| crystal | symmetry | case | expt. | theory | result |
|---|---|---|---|---|---|
| skutterudite As3Ir | - | - | bulk modulus 150 GPa (skutterudite) | revTPSS | bulk modulus 140 GPa |
| wurtzite AlN | - | - | bulk modulus 200 GPa (polycrystal, ultrasonic) | HSEsol | bulk modulus 217 GPa |
| cotunnite-type BaI2 | - | - | - | DFT (LDA) | theoretical minimum direct band gap 2.93 eV |
| Ba2InTe5Y | Cmc2_1 | - | band gap 1.36 eV (powder, diffuse reflectance) | r2SCAN+rVV10, corrected for spin-orbit coupling | theoretical energy gap 0.82 eV |
| Sb5O7I | P21/c | - | - | DFT (r2SCAN) | unit-cell edge length a 6.868 Å; b-axis lattice constant 12.946 Å; c-axis lattice parameter 13.661 Å; lattice angle β 121.09 ° |
| zircon-type DyO4V | - | - | C11 242 GPa (tetragonal I4_1/amd, 298 K, Brillouin scattering), C12 50 GPa | revPBE | shear modulus (isotropic average) 47.7 GPa; isotropic modulus of elasticity E 126 GPa; isotropic transverse contraction ratio 0.323; C11 209 GPa; C12 39.6 GPa; C13 78.2 GPa |
| CdNa2S4Sn | C2 | structure from r2SCAN with the rVV10 vdW correction | - | r2SCAN0 | theoretical energy gap 3.92 eV |
| half-Heusler NiSnTi | - | - | Debye temperature 417 K (calorimetric, low-temperature specific heat) | DFT (r2SCAN) | longitudinal elastic wave velocity 5.74 km s⁻¹; transverse elastic wave velocity 3.25 km s⁻¹; Debye characteristic temperature 416 K |